## tetragonal Sc3RhCo2 (I4/mmm, tetragonal), 3 GPa
GGA-PBEsol results
net spin moment: 0.03 μB/atom

## tetragonal Ca2VO4 (I4/mmm, tetragonal)
HSE06 hybrid DFT results
net spin moment: 0.14 μB/atom

## tetragonal FeBi2 (I4/mcm, tetragonal), parallel spins
DFT-LDA results
net spin moment: 0.77 μB/atom

## trigonal CsYMnCl6 (P-31m, trigonal)
DD-r²SCANH results
net spin moment: 0.56 μB/atom

## cubic UIn3 (Pm-3m, cubic)
HSE06 hybrid DFT results
net spin moment: 0.00 μB/atom

## orthorhombic Fe7Co (Pmmm, orthorhombic), keeping the Fe7Pt lattice
r2SCAN meta-GGA results
net spin moment: 2.60 μB/atom

## Fe3Sn4 (C2/m), at 4.5 GPa
r2SCAN meta-GGA results
net spin moment: 0.00 μB/atom

## CuZn4O5 (Immm)
GGA-PBEsol results
net spin moment: 0.10 μB/atom

## tetragonal LaCoGe (P4/nmm, tetragonal), alternating spin-up and spin-down (110) planes
vdW-DF-cx results
net spin moment: 0.00 μB/atom

## cubic perovskite SrVO3, under +6.75% shear between [110] and [001]
HSE06 hybrid DFT results
net spin moment: 0.20 μB/atom

## tetragonal Sc2MnAgC (P4/mmm, tetragonal), under +1.5% shear between [001] and [110]
GGA-PBEsol results
net spin moment: 0.00 μB/atom

## rhombohedral KIn2TiCl6 (R3, rhombohedral)
BLYP results
net spin moment: 0.10 μB/atom

## D019 MoCo3, -2% uniaxial strain parallel to [1-100]
GGA-PBEsol results
net spin moment: 0.19 μB/atom

## cubic TaCo2 (Fd-3m, cubic), (001) plane strained biaxially by +1.5%, remaining dimensions unchanged
r2SCAN meta-GGA results
net spin moment: 1.06 μB/atom

## tetragonal Ti2Mn2Ir2GaAl (P-4m2, tetragonal)
HSE06 hybrid DFT results
net spin moment: 0.25 μB/atom

## FeRh4ZnCd2 (P4/mmm)
rVV10 results
remark: not the ground state
net spin moment: 0.56 μB/atom

## hexagonal TiMnInC (P6_3mc, hexagonal)
HSE03 results
net spin moment: 0.95 μB/atom

## tetragonal uranium nitride chloride (P4/nmm, tetragonal)
GGA-PBEsol results
net spin moment: 0.67 μB/atom

## orthorhombic CoCu5Pd3 (Imm2, orthorhombic)
TASK results
net spin moment: 0.26 μB/atom

## tetragonal CoCu4Ag4 (I4/mmm, tetragonal)
SOGGA11 results
remark: not the ground state
net spin moment: 0.16 μB/atom

## orthorhombic Co5Ni3Fe2 (Amm2, orthorhombic)
r2SCAN meta-GGA results
net spin moment: 1.61 μB/atom

## monoclinic ZnFe2Se4 (C2/m, monoclinic)
HSE06 hybrid DFT results
net spin moment: 0.86 μB/atom

## tetragonal FeNi9Cu2 (P4/mmm, tetragonal), +1.2% uniaxial strain parallel to [001]
r2SCAN meta-GGA results
net spin moment: 0.72 μB/atom

## rhombohedral Cu2Cr3NbS8 (R-3m, rhombohedral)
r²SCAN+rVV10 results
net spin moment: 0.64 μB/atom

## tetragonal MnIr4CuGe2 (P4/mmm, tetragonal)
GGA-PBEsol results
remark: not the ground state; doubtful
net spin moment: 0.00 μB/atom

## hexagonal VPt3 (P6_3/mmc, hexagonal)
r2SCAN meta-GGA results
net spin moment: 0.28 μB/atom
experiment: VPt3 (Pm-3m): saturation moment per atom = 0.025 μB (4.2 K, high-field magnetization to 150 kOe)

## monoclinic Ru3Cu2Co2 (C2/m, monoclinic)
r2SCAN meta-GGA results
net spin moment: 0.76 μB/atom

## monoclinic ScCr5N6 (C2/m, monoclinic), 4 GPa
BEEF-vdW results
net spin moment: 1.11 μB/atom

## Ta2TiVO8 (Cmmm)
LDA+U results
net spin moment: 0.24 μB/atom

## LaMnSiN (P4/nmm), -1.2% uniaxial strain along [001]
DFT-LDA results
net spin moment: 0.28 μB/atom

## Pt12Ni2Ru (I4/m)
GGA-PBEsol results
net spin moment: 0.17 μB/atom

## Ag2Ni3TaO8 (R-3m)
r2SCAN meta-GGA results
net spin moment: 0.21 μB/atom